## calcium ferrite-type MgAl2O4 (Pnma)
r2SCAN meta-GGA results
ΔEf: -3.18 eV atom⁻¹
experiment: MgAl2O4 (spinel, Fd-3m): formation enthalpy = -2307.8 kJ/mol

## CrB-type vanadium monoboride
RPA on RPBE's orbitals, for r2SCAN+rVV10's lowest face results
γ_RPA: 3.65 J m⁻²

## Hf2AlN MAX phase (P63/mmc)
r2SCAN meta-GGA results
ΔEf: -1.19 eV atom⁻¹

## ZrGeTe3 (Pnma, no. 62)
HSE06 hybrid DFT results
calculated VBM–CBM gap: 0.43 eV

## Ca16TiGe15O48 (P-1, no. 2)
r2SCANh results
calculated VBM–CBM gap: 4.07 eV

## HgZn3O4 (Pmn2_1, no. 31)
HSE06 hybrid DFT results
calculated VBM–CBM gap: 1.27 eV

## Ag16Cu8AuP7Se32 (P1), (100) surface
r2SCAN meta-GGA results
γ_surf: 0.26 J m⁻²

## Li5Cu2Si2(0001) (P-3m1, no. 164)
RPBE results
RPBE ΔE_ads(*H): 0.39 eV
ΔE_OH* (RPBE): -0.54 eV
RPBE adsorption energy difference ΔE_H − ΔE_OH: 0.94 eV

## EuPd2Si2 (I4/mmm, no. 139)
r2SCAN meta-GGA results
mean atomic volume: 17.8 Å³ per atom

## Sr2MgTeO6 (C2/m)
HSE06 hybrid DFT results
calculated VBM–CBM gap: 4.71 eV

## Mn2AgZn9 (P4/mmm, no. 123)
r2SCAN meta-GGA results
rigidity modulus: 45 GPa
Young's modulus: 118 GPa

## germanium(II) sulfide (Cmcm, no. 63)
HSE06 hybrid DFT results
calculated minimum direct band gap: 0.71 eV
experiment: GeS (Pnma): smallest direct gap = 1.6 eV (single crystal, room-temperature absorption)